Calculated properties

* A15 V3Ge (Pm-3n), +3.6% shear strain between [001] and [110]: DFT (PBEsol) density of states within about 0.2 eV of the Fermi level 1.467 states/eV per atom, energy relative to the unstrained cell 1.738 meV/atom, shear stress 1.826 GPa
* Y2Sc6N (Fm-3m): SevenNet-0 (machine-learned potential) shear modulus (Hill average) 7.00 GPa, Young's modulus (Hill average) 20.19 GPa, elastic constant C11 63.19 GPa, elastic constant C12 54.42 GPa, elastic constant C44 9.59 GPa, Poisson's ratio (Hill average) 0.441
* Zr3TiO8 (P-43m), +1.6% biaxial strain in the (001) plane, other dimensions held: DFT (PBEsol) static dielectric constant 33.0
* corundum-type Ga2O3, (10-10) biaxial strain, ε = +3%: PET-OMAD-S (machine-learned potential) volume 10.1 Å³ per atom; vs expt.: unstrained Ga2O3 (C2/m): volume = 10.44 Å³/atom (273 K, diffraction)
* Sc6BiSb2S3 (C2/m): DFT (r2SCAN) formation energy -1.53 eV per atom
* double perovskite Sr2AlTaO6 (Fm-3m), uniaxial strain ∥ [001]: +1.2%: hybrid DFT (HSE06) (remark: without LO-TO splitting) highest zone-center phonon 874 cm⁻¹
* MgCdHgMnO4 (Cm): DFT (r2SCAN) (remark: not the ground state) volume 14.4 Å³ per atom
* Cu3AgCl4 (I-42m), (001) biaxial strain, ε = +0.8%: evGW@r2SCAN calculated smallest direct gap 2.224 eV